DFT results

tetragonal LaNiAl3 in I4mm | PET-OMat-S (machine-learned potential) (remark: without LO-TO splitting) | highest optical phonon frequency at Γ: 306 1/cm
rhombohedral Cd2AsBr in R3m | LDA (remark: without LO-TO splitting) | highest optical phonon frequency at Γ: 218 1/cm
CuAu-ordered Al0.5Ga0.5N, -2% biaxial strain in the (001) plane | r2SCAN+D3(BJ) (remark: without LO-TO splitting) | highest optical phonon frequency at Γ: 743 1/cm
cubic LiRuIn2 in Fm-3m, +4.5% biaxial strain in the (110) plane, other dimensions held | PBE (remark: doubtful: the differences between the cells may be largely numerical noise or rounding; without LO-TO splitting) | highest optical phonon frequency at Γ: 307 1/cm
tetragonal ordered Ge0.75Si0.25 in P-4m2, -2% biaxial strain in the (100) plane | GFN1-xTB (tight binding) (remark: without LO-TO splitting) | highest optical phonon frequency at Γ: 343 1/cm
orthorhombic ZrNbCu2 in Amm2 | PET-OMat-S (machine-learned potential) (remark: without LO-TO splitting) | highest optical phonon frequency at Γ: 245 1/cm
cubic ordered Ta0.5Nb0.5W in F-43m, at 3 GPa | PET-OMAD-S (machine-learned potential) (remark: without LO-TO splitting) | highest optical phonon frequency at Γ: 233 1/cm
tetragonal RuAl2 in I4/mmm | PBE (remark: without LO-TO splitting) | highest optical phonon frequency at Γ: 435 1/cm
trigonal ordered In0.5Al0.5N in P3m1, +1% uniaxial strain along [0001] | PBE (remark: without LO-TO splitting) | highest optical phonon frequency at Γ: 680 1/cm
cubic Na2O in Pn-3m | r2SCAN (remark: without LO-TO splitting) | highest optical phonon frequency at Γ: 441 1/cm
Zn2AsBr in R3m | PBE+D3(BJ) (remark: without LO-TO splitting) | highest optical phonon frequency at Γ: 263 1/cm
orthorhombic Ir4Ni2Ge3 in Amm2 | PET-OMat-S (machine-learned potential) (remark: without LO-TO splitting) | highest optical phonon frequency at Γ: 267 1/cm
Nb6InSn in Pm-3 | MACE-MPA-0 (machine-learned potential) (remark: without LO-TO splitting) | highest optical phonon frequency at Γ: 119 1/cm
Cs2LiLuCl6 in Fm-3m | r2SCAN (remark: without LO-TO splitting) | highest optical phonon frequency at Γ: 287 1/cm
cubic WS3 in Pm-3m, +4.5% biaxial strain in the (001) plane | GFN1-xTB (tight binding) (remark: without LO-TO splitting) | highest optical phonon frequency at Γ: 440 1/cm
cubic ZnO in F-43m, -3% biaxial strain in the (110) plane | WC (remark: without LO-TO splitting) | highest optical phonon frequency at Γ: 419 1/cm [lab value: unstrained ZnO (P63mc): highest zone-centre phonon = 551.7 cm⁻¹ (single crystal, 10 K, inelastic neutron scattering)]